Calculated properties

We ran DFT-r2SCAN on Ir-193 Mossbauer data on TaNiIrZn (space group I-4m2, #119) and found that its nuclear quadrupole splitting of Ir is -1.85 mm/s, its Vzz(Ir) is -12.0 ×10²¹ V/m² and its ηQ(Ir) is 0.00.
We ran r2SCAN+rVV10 on Au-197 Mossbauer data on AuSb2As2 (space group C2/m, #12) and found that its nuclear quadrupole splitting of Au is 2.50 mm/s, its Vzz(Au) is 22.4 ×10²¹ V/m² and its ηQ(Au) is 0.55.
We ran r2SCAN with spin–orbit coupling on CB electrons in SrIn2Se2S2 (space group Cccm, #66) and found that its absolute Seebeck coefficient S(T = 300 K) at doping level N = 1e+21 cm⁻³ is -31 uV/K.
When LaAgSb2 (space group P4/nmm, #129) is calculated with revTPSS, the a is 4.398 Å and the cell length c is 10.670 Å. When LaAgSb2 (P4/nmm) is measured, a = 4.391, c = 10.848 Å (tetragonal ZrCuSi2-type, powder XRD).
We ran DFT-r2SCAN on BaPtCu (space group P-6m2, #187) and found that its Vzz(Pt) is 21.7 ×10²¹ V/m² and its ηQ(Pt) is 0.00.
We ran r2SCAN+rVV10 on Cs2Cu2NpSe4 (space group C2/m) and found that its mean energy of the filled neptunium 5f states measured from the valence band edge is -1.22 eV, its occupation n_4p per Se atom is 4.8 and its mean energy of the filled selenium 4p states measured from the valence band edge is -2.96 eV.
We ran r2SCAN with HSE06 band edges on a substitutional Ba impurity at the Sr site in celestine (strontium sulfate) (space group Pnma, #62) (in the growth that favours it most) and found that its formation energy with the Fermi level at midgap is 0.13 eV.
When a Sc interstitial in YScO3 (yttrium scandate) (space group P6_3cm, #185) is calculated with DD-RSH-CAM (remark: further charges may be stable), the charge-state transition level (2+/+) referenced to the VBM is 4.92 eV and the charge-state transition level (2+/+) under the CBM is 1.53 eV.
We ran DFT-r2SCAN on the 197Au Mössbauer spectrum of Y3Mg3CuAuZn (space group P-6) and found that its nuclear quadrupole splitting of Au is 2.00 mm/s, its Vzz(Au) is 18.9 ×10²¹ V/m² and its ηQ(Au) is 0.00.
We ran r2SCAN with spin–orbit coupling on NbFe4Al3 (space group P4/mmm, #123) and found that its orbital moment of Fe for c-axis magnetisation is 0.054 Bohr magnetons and its orbital moment per Fe atom (M ∥ a) is 0.052 Bohr magnetons.
When LaZnAl3 (space group I-4m2, #119) is calculated with DFT-r2SCAN, the elastic constant C12 is 33.0 GPa and the elastic constant C44 is 30.9 GPa.
We ran DFT-r2SCAN on AgCuZnF6 (space group P-31c, #163) (at 300 K) and found that its median free path of the heat carriers is 7.6 nm, its median group velocity vg of the heat carriers is 1.7 km/s and its median lifetime of heat-carrying phonons is 3.9 ps.
When YMn4Si2 (space group P4_2/mnm, #136) is calculated with DFT-r2SCAN, the paramagnetic Curie–Weiss temperature is -1360 K.
We ran DFT-r2SCAN on Ir-193 Mossbauer data on Ir2Pt (space group P-3m1, #164) and found that its nuclear quadrupole splitting of Ir is 0.34 mm/s, its Vzz(Ir) is 2.18 ×10²¹ V/m² and its ηQ(Ir) is 0.00.
When an O-on-N antisite defect in ZnGaON (space group Pca2_1, #29) (in equilibrium with the phases into which the crystal would decompose) is calculated with r2SCAN with HSE06 band edges, the formation energy with the Fermi level at midgap is -0.69 eV.
When Ga2MoO6 (space group P4_2/mnm, #136) is calculated with HSE06 with spin–orbit coupling, the Seebeck coefficient at zero doping and 900 K with 1/τ(E) ∝ DOS(E) is -914 uV/K.
When RbCaFe4As4 (space group P4/mmm) is calculated with r2SCAN with spin–orbit coupling, the orbital moment of Fe for c-axis magnetisation is 0.068 Bohr magnetons and the Fe orbital magnetic moment (spin quantization axis along [1 −1 0]) is 0.067 Bohr magnetons.
When Y2MnCo (space group Amm2, #38) is calculated with r2SCAN with spin–orbit coupling, the orbital moment per Mn atom (M ∥ a) is 0.006 Bohr magnetons and the Mn orbital moment for magnetization along the b axis is 0.014 Bohr magnetons.
When HfTi2AuC (space group P4/mmm, #123) is calculated with DFT-r2SCAN, the Vzz(Au) is 2.33 ×10²¹ V/m², the ηQ(Au) is 0.00, the Au NQCC (absolute value) is 30.9 MHz and the highest Au NQR frequency is 15.4 MHz.
When Sr3SbN (space group P6_3/mmc, #194) is calculated with HSE06 with spin–orbit coupling, the intrinsic conductivity per unit relaxation time (σ/τ) at T = 900 K is 0.00064 ×10¹⁸ per Ω m s.
When spinel CuFeRh4S8 is calculated with r2SCAN with spin–orbit coupling, the magnetocrystalline anisotropy coefficient is -0.050 MJ/m³ and the magnetocrystalline anisotropy energy is -0.075 meV per magnetic atom.
We ran GW (G₀W₀@HSE06) on Cu2ZnSnSe2S2 (space group Fmm2, #42) and found that its calculated smallest valence-to-conduction band separation at the same k-point is 1.14 eV, its bandgap calculated with spin–orbit coupling (SOC) is 1.14 eV and its calculated direct band gap with SOC is 1.14 eV.
When RbY6C2Br12 (space group P-1, #2) is calculated with r2SCAN+rVV10, the volume per atom is 29.1 Å3/atom.
When a W-on-La antisite defect in RbLaW2O8 (rubidium lanthanum tungstate) (space group C2/m, #12) (in the growth that favours it most) is calculated with r2SCAN with HSE06 band edges, the formation energy at the VBM for charge state -3 is 17.62 eV.
When SrCaZn (space group I4mm, #107) is calculated with DFT-r2SCAN, the total DOS at the Fermi energy is 0.62 per eV per atom and the Sommerfeld constant without mass enhancement is 4.41 mJ/(mol K²).
When amorphous GeSbTe (atomic ratio Ge:Sb:Te = 34:30:36) is calculated with r2SCAN with HSE06's shift (remark: a learned potential made the glass; this method failed a lab check: Tauc gap, between like materials), the calculated Tauc gap energy ET is 0.302 eV.
We ran r2SCAN with spin–orbit coupling on Co2NiGa (space group Cmcm, #63) and found that its magnetocrystalline anisotropy coefficient is 0.55 MJ/m³ and its magnetocrystalline anisotropy energy is 0.078 meV per magnetic atom.
When a vacancy on the B sublattice in Ag3BO3 (silver orthoborate) (space group R-3c, #167) is calculated with DFT-HSE06 (remark: further charges may be stable), the charge-state transition level (+/0) referenced to the VBM is 1.24 eV and the charge-state transition level (+/0) under the CBM is 0.97 eV.
We ran DFT-r2SCAN on Bi4Ge3O12 (space group I-43d) and found that its hole polaron effective mass is 8.6 m0.
When Rh2AuSn4 (space group R-3m) is calculated with DFT-r2SCAN, the Vzz(Au) is -29.6 ×10²¹ V/m², the ηQ(Au) is 0.00, the Au NQCC (absolute value) is 391 MHz and the highest Au NQR frequency is 196 MHz.
We ran DFT-HSE06 on P vacancy in In4As3P (space group Pmm2) (remark: further charges may be stable) and found that its charge-state transition level (3+/+) referenced to the VBM is 0.15 eV, its charge-state transition level (3+/+) under the CBM is 0.49 eV, its charge-state transition level (+/-) referenced to the VBM is 0.58 eV and its charge-state transition level (+/-) under the CBM is 0.05 eV.
We ran r2SCAN+rVV10 on La5PtSb2 (space group Pbam) and found that its Vzz(Pt) is 9.97 ×10²¹ V/m² and its ηQ(Pt) is 0.28.